formula	space group	case	theory	remark	volume [Å³ per atom]	expt.
C24H15F6O8PTe8	P-1	-	r2SCAN+D3(BJ)	-	13.1	-
CrRbTeO6	P312, no. 149	5 GPa	HSE06	-	14.4	-
CaBe2Ge2-type Pt2LaGe2	-	-	PET-OMAD-S (machine-learned potential)	-	19.1	-
BiEu2Sb2	Immm, no. 71	-1% [010] uniaxial strain	PBEsol	-	29.5	-
WTi5C2	Pm, no. 6	-	PET-OMat-S (machine-learned potential)	-	14.2	-
Nb6BaO16	Amm2, no. 38	-	r2SCAN	-	13.2	-
Zn4ScAlO7	P63/mmc	-	PBEsol	-	11.3	-
Ag2Ni4Mg5Li7	Cm, no. 8	(001)-plane biaxial strain: -1%	PBEsol	-	14.6	-
Ca2ScO3F	P4/nmm	-	MS-PBEl	-	14.4	-
Sr2PdAl	R3m	-	r2SCAN	-	34.6	-
Zn7W	Fm-3m, no. 225	-	PBEsol	-	14.1	-
Al4NPAs2	P-4m2	-	SCAN	-	18.3	-
In3Ga4Sb3As4	R3m	-3% biaxial strain in the (10-10) plane	r2SCAN	-	26.8	-
GaInZnSe3Te	P1, no. 1	P1 ordering, 50% unlike pairs	PBEsol	-	26.8	-
Ir4Fe11Mn	Pm-3m, no. 221	(001)-plane biaxial strain: -1.6%	OFR2	-	12.2	-
ZnHg3S2Te2	P3m1, no. 156	-	vdW-DF2	-	32.8	-
NiGaSi2O6	R3	-	PBEsol	-	8.6	-
C4H10	P21/c	-3.6% biaxial strain in the (001) plane	r2SCAN+D3(BJ)	doubtful: two programs disagree under rVV10	7.1	-
BiSnGa	I4mm, no. 107	(100)-plane biaxial strain: -1%	r2SCAN	-	25.6	-
cubic BaTiO3	Pm-3m	-	PBEsol+U	-	12.5	volume 12.89 Å³/atom (diffraction)
SiGeC2	P3m1, no. 156	4 GPa	SevenNet-l3i5 (machine-learned potential)	-	11.1	-
CdAgCuGeSe2Te2	P1, no. 1	-2% [010] uniaxial strain	PBEsol	-	26.6	-
CoGaF6	R-3, no. 148	-	r2SCAN	-	11.6	-
ZrPd6Ga	Amm2	-	PBEsol	-	15.0	-